DFT results

1. Ruddlesden–Popper Sr2FeO3F: DFT-PBE magnetic moment per atom 0.6 Bohr magnetons per atom
2. CsAlH4 [I-4m2]: DFT (LDA) (remark: doubtful: it includes the strain energy of another functional's geometry) enthalpy of formation -0.3 eV/atom; vs observed: CsAlH4 (phase not stated): formation enthalpy = -164.8 kJ/mol (single crystal)
3. HfWO4 [Pc]: DFT-PBE cell volume per atom 12 Å^3/atom
4. HfTi2NbN4 [Pmm2], P = 6 GPa: DFT-PBE electronic DOS in a window of about ±0.2 eV centered on the Fermi energy 0.392 states/eV per atom
5. PbGe3 [R3m]: PET-OMAD-S (machine-learned potential) enthalpy of formation 0.2 eV/atom
6. Ru4GeSi3 [R3]: PET-OMat-S (machine-learned potential) single-crystal elastic constant C44 74.77 GPa
7. MnFeCo6 [P4/mmm], P = 6 GPa: DFT-PBEsol relative change in volume ΔV/V_0 -3.829 %
8. Ag2Mn2B2O7 [P-31c]: DFT-r2SCAN magnetic moment per atom 0.6 Bohr magnetons per atom
9. ZrNCl, nanosheet: DFT-PBEsol (remark: without LO-TO splitting) highest phonon wavenumber at q = 0 (without LO–TO splitting) 654 cm^-1
10. CoRu3Si8 [Pmmm], at the lattice parameters of CoNi3Si8: r²SCAN+rVV10 electronic DOS in a window of about ±0.4 eV centered on the Fermi energy 0.405 states/eV per atom
11. ordered Ge0.25Si0.75O2 [C2]: DFT-PBEsol a 7.081 Å, cell length b 7.072 Å, cell length c 6.973 Å, D_calc 2.709 g/cm³, average distance from each atom to its closest neighbor 1.644 Å, conventional unit-cell parameter β 90.28 deg
12. YBiTe2 [P3m1]: DFT (LDA) (remark: doubtful) electronic DOS in a window of about ±0.4 eV centered on the Fermi energy 0.498 states/eV per atom
13. Zn2SnGeO6 [R3]: HSE06@PBE calculated band-gap energy 2.8 eV
14. SbNbTe4, nanosheet, uniaxially strained in-plane by +3%, normal to a shortest lattice vector: DFT-PBEsol calculated band-gap energy 0.0 eV
15. Cd2SeSO8 [Amm2], (001) in-plane biaxial strain of -1.6%: GLLB-SC electron effective mass 0.48 m_e
16. 4H-SiC [P6_3mc]: MEAM (force field) ΔE (vs. R3m phase) 2.59 meV per atom
17. PdNiSi2 [P4mm]: DFT-PBE (remark: doubtful: it includes the strain energy of another functional's geometry) enthalpy of formation -0.4 eV/atom
18. Na2Mn2Nb4O13 [C2/m]: PBE+U cell volume per atom 15 Å^3/atom
19. Mg2Fe2SiO7 [P-42_1m]: PBE+U enthalpy of formation -2.4 eV/atom
20. GeSiCSn [Cm]: PET-MAD-S 1.6 (machine-learned potential) cell volume per atom 18 Å^3/atom
21. AlScO3 [Pnma]: vdW-DF calculated band-gap energy 3.6 eV
22. MgAl2O4 spinel [Fd-3m], (001) in-plane biaxial strain of -0.5%: HSE06@PBE calculated band-gap energy 7.1 eV
23. Mo3VTe8 [P-6m2], (0001) in-plane biaxial strain of +3%: DFT-r2SCAN magnetic moment per atom 0.1 Bohr magnetons per atom
24. Si2CGe [Cm], uniaxially strained by +1% along [100]: DFT-r2SCAN electronic DOS in a window of about ±0.4 eV centered on the Fermi energy 0.168 states/eV per atom, elastic strain energy 0.882 meV per atom, tension-positive uniaxial stress 1.993 GPa
25. spinel Y2CdS4, P = 1 GPa: DFT-r2SCAN cell volume per atom 25 Å^3/atom
26. MoPt2Si3 [Pmc21], -2.25% uniaxial strain along [001]: PET-OMat-S (machine-learned potential) cell volume per atom 15 Å^3/atom; vs observed: unstrained MoPt2Si3 (Pmc21): volume = 14.57 Å³/atom (293 K, diffraction)
27. PdRu3Ge4 [Pm]: PET-OMat-S (machine-learned potential) enthalpy of formation -0.3 eV/atom
28. V3Hf2Ta3C8 [Pm], (100) in-plane biaxial strain of +2%: DFT-PBEsol electronic DOS in a window of about ±0.4 eV centered on the Fermi energy 0.476 states/eV per atom, elastic strain energy 17.38 meV per atom, mean biaxial stress (tension positive) 12.43 GPa
29. eskolaite (Cr2O3), (10-10) in-plane biaxial strain of +2%: DFT-r2SCAN calculated minimum direct energy gap 2.453 eV; vs observed: Cr2O3 (corundum, R-3c): smallest direct gap = 3.2 eV (film, 300 K, UV-Vis-IR absorption)
30. InAlN2 [I-42d]: HSE06@PBE calculated minimum direct energy gap 2.509 eV; vs observed: Al0.5In0.5N (alloy, wurtzite, P63mc): optical gap = 2.56 eV (film, sputtered on sapphire, degenerate n-type 10^20-10^21 cm-3, Burstein-Moss shifted)
31. VZn2Al [P4/mmm], (100) in-plane biaxial strain of -3%: PET-MAD-S 1.6 (machine-learned potential) (remark: without LO-TO splitting) highest phonon wavenumber at q = 0 (without LO–TO splitting) 369 cm^-1
32. HfTi6C2N5 [R3m], (0001) in-plane biaxial strain of -1.2%: MACE-MPA-0 (machine-learned potential) elastic strain energy 4.670 meV per atom, mean biaxial stress (tension positive) -6.245 GPa